Computed values

r²SCAN+SOC predicts that Te at the S position (site 1 of 2) in rhombohedral Sc<sub>8</sub>P<sub>3</sub>S<sub>4</sub>O (space group R-3m) (substituted fraction x = 1/8) (remark: doubtful: it includes the strain energy of another functional's geometry) has a substitution energy of 1.74 eV. PBEsol gives the (010) surface of AgCoF4 (space group Cmmm) (7.2 Å film) (remark: not the ground state) a net spin moment of 0.64 μB per atom. HSE06 predicts that a neutral vacancy on the Sc sublattice in hexagonal ScAuIn (space group P-62m) (supercell size: 27 atoms) has a density of states within about 0.4 eV of the Fermi energy of 0.341 states/eV per atom. PBEsol predicts that Br at the S position (site 4 of 6) in monoclinic ZrSnS<sub>3</sub>Se (space group Cm) (dopant: Br, 8.33%) has a density of states within about 0.4 eV of the Fermi energy of 0.193 states/eV per atom. PET-OMat-S (machine-learned potential) predicts that a neutral Cu vacancy (next to 3 Al, 1 Co, 3 Cu and 4 Hf) in Hf2CoCu3Al2 (space group P3m1) (32-atom cell, from the pure elements) has an E<sub>form</sub> of 1.30 eV. LDA gives rhombohedral Rb<sub>4</sub>KH<sub>5</sub>(11-20) surface (space group R-3m) (slab thickness = 6.2 Å) an electron affinity of 1.20 eV. LDA predicts that the (110) surface of Nb2RhCo (space group P4/mmm) (7.9 Å film) has a density of states within about 0.2 eV of the Fermi energy of 1.105 states/eV per atom. r²SCAN0+SOC gives Ir at the Li position (4-fold site) in anticotunnite lithium oxide (substituted fraction x = 1/32) a theoretical widest band gap in the vicinity of the Fermi level of 3.554 eV and a theoretical gap between the highest occupied and lowest unoccupied levels of 3.554 eV. Experiment gives undoped Li2O (Fm-3m) an optical gap of 6.6 eV (optical absorption). r²SCAN+SOC predicts that the (100) surface of CeS2 (space group P4/nmm) (4.0 Å film) has an ionisation energy of 7.03 eV. r²SCAN+rVV10 gives neutral Mo on the W site in hexagonal WMo<sub>2</sub>Se<sub>2</sub>Te<sub>4</sub> (space group P-6m2) (supercell size: 36 atoms) a mean outward displacement of first-shell atoms from the defect site of 0.004 Å and a maximum host-atom displacement Δr<sub>max</sub> of 0.009 Å. r2SCAN gives orthorhombic Ag<sub>2</sub>CdGeSe<sub>2</sub>Te<sub>2</sub> (space group Fmm2) a lattice constant a of 8.564 Å, a lattice parameter b of 8.829 Å and a c-axis lattice parameter of 12.39 Å. HSE06 predicts that rhombohedral CdHg<sub>6</sub>Te<sub>7</sub> (space group R3m) has a theoretical gap between the highest occupied and lowest unoccupied levels of 0.130 eV. PBEsol+D3 gives the (010) surface of MgCdSSe (space group Pmc21) (14.4 Å film) an electron affinity of 4.14 eV. r2SCAN gives monoclinic Au<sub>2</sub>Cu<sub>8</sub>Ge (space group C2/m) a shortest nearest-neighbor distance of 2.518 Å. HSE12 predicts that triclinic Na<sub>2</sub>ZrGe<sub>2</sub>O<sub>7</sub> (space group P-1) has a theoretical widest band gap in the vicinity of the Fermi level of 6.226 eV and a theoretical gap between the highest occupied and lowest unoccupied levels of 6.226 eV. HSE06 gives the (010) surface of Co2P2O7 (space group P21/c) (9.7 Å film) (remark: not the ground state) a net spin moment of 0.55 μB per atom. PBEsol predicts that Cu substituting for Pt in Co2Pt (space group P-3m1) (25% Cu) has a density of states within about 0.4 eV of the Fermi energy of 0.942 states/eV per atom, a spin polarization around the Fermi energy of -59.63 %, a cell spin magnetic moment of 14.51 μ_B and a maximum atom-resolved spin moment of 1.818 μ_B. r2SCAN gives tetragonal ZrNb<sub>2</sub>Mo(1 1 0) surface (space group P4/mmm) (slab thickness = 4.6 Å) a density of states within about 0.2 eV of the Fermi energy of 1.308 states/eV per atom. r²SCAN+D3(BJ)-ATM predicts that trigonal HfZr<sub>4</sub>Se<sub>7</sub>Te<sub>3</sub> (space group P3m1) (remark: doubtful: the average over energy may be far from the value at the Fermi level itself, and can even change the other way) has a density of states within about 0.4 eV of the Fermi energy of 0.196 states/eV per atom. r2SCAN predicts that Cu at the Pt position (next to 12 Pt) in cubic MgPt<sub>7</sub> (space group Fm-3m) (substituted fraction x = 1/28) has a density of states within about 0.4 eV of the Fermi energy of 0.952 states/eV per atom. r2SCAN gives neutral Cu on the Na site in monoclinic RbNaCuP (space group P2<sub>1</sub>/m) (32-atom simulation cell, with respect to the elemental phases) an E<sub>form</sub> of 1.08 eV. rVV10 gives P substituting for S (site 3 of 4) in Hf3NbS8 (space group P-3m1) (1 in 24) a density of states within about 0.4 eV of the Fermi energy of 0.338 states/eV per atom. rev-vdW-DF2 predicts that Lu at the Ti position in tetragonal Ti<sub>2</sub>Rh (space group I4/mmm) (substituted fraction x = 1/18) (remark: doubtful: it includes the strain energy of another functional's geometry) has a substitution energy of 0.89 eV. PBEsol predicts that a neutral Se vacancy (3-fold site) in Mo6BiSe8 (space group R-3) (30-atom cell) has a density of states within about 0.4 eV of the Fermi energy of 0.458 states/eV per atom.